| Crystal | Symmetry | Case | Method | Result | measured |
|---|---|---|---|---|---|
| Bi2TeS2 | R-3m | - | r2SCAN+rVV10 | formation enthalpy -0.31 eV atom⁻¹ | - |
| Ga1 Ni1 O3 | No. 2 | - | DFT (HSE06) | HSE06 starting-point band gap for G0W0 2.14 eV | - |
| T2-phase Ta5GeB2 (112) surface | - | - | r²SCAN | surface formation energy 3.17 J/m² | - |
| Cu1 O2 Rb1 | No. 63 | - | r2SCAN+U | formation enthalpy -1.12 eV atom⁻¹ | - |
| Nb1 Ni15 Sb4 (111) surface | No. 123 | - | r²SCAN | vacuum work function 4.52 eV | - |
| Cu1 Li3 O12 V4 | No. 5 | - | the RPA on the volume (on r2SCAN's orbitals) | RPA equilibrium volume 11.75 Å^3/atom | - |
| CaIr3B2 | P6/mmm | (0001) surface | r²SCAN | vacuum work function 3.44 eV | - |
| Al1 Ca1 La3 Mg1 O8 | No. 38 | - | HSE | calculated bandgap 4.28 eV | - |
| Cs1 Mo3 Se3 | No. 176 | - | r²SCAN | formation enthalpy -0.87 eV atom⁻¹ | - |
| VRu3 | P63/mmc | - | r²SCAN | theoretical density 10.94 g/cc; energy relative to competing phases 71 meV atom⁻¹; E_coh 6.01 eV atom⁻¹; DOS at the Fermi level 1.25 per eV per atom | - |
| O4 Sn1 V1 | No. 109 | - | r²SCAN | theoretical density 5.90 g/cc; energy relative to competing phases 49 meV atom⁻¹; E_coh 5.39 eV atom⁻¹ | - |
| Cr1 Ga1 O6 Te1 | No. 102 | - | r2SCAN+U | B_0 218 GPa | - |
| zircon-type YAsO4 | I41/amd | - | r²SCAN | B_0 140 GPa | bulk modulus = 142 GPa (zircon, powder, 300 K, high-pressure XRD) |
| ordered Ga0.75Al0.25P | No. 121 | - | HSE | calculated bandgap 2.29 eV | - |
| Al2 Ba1 Te4 | No. 125 | - | diffusion Monte Carlo on cohesion (with LDA's fixed nodes) | cohesive energy E_coh from diffusion quantum Monte Carlo 3.82 eV atom⁻¹ | - |
| Cd1 Cu1 Ga1 S3 | No. 122 | light: lamp, lifetime: 1, gap: HSE06, bands: semilocal | AMSET (on r2SCAN's bands) | μ_e in the photovoltaic cell 398.2 cm2/V·s; hole mobility μ_p in the solar cell 15.5 cm2/V·s | - |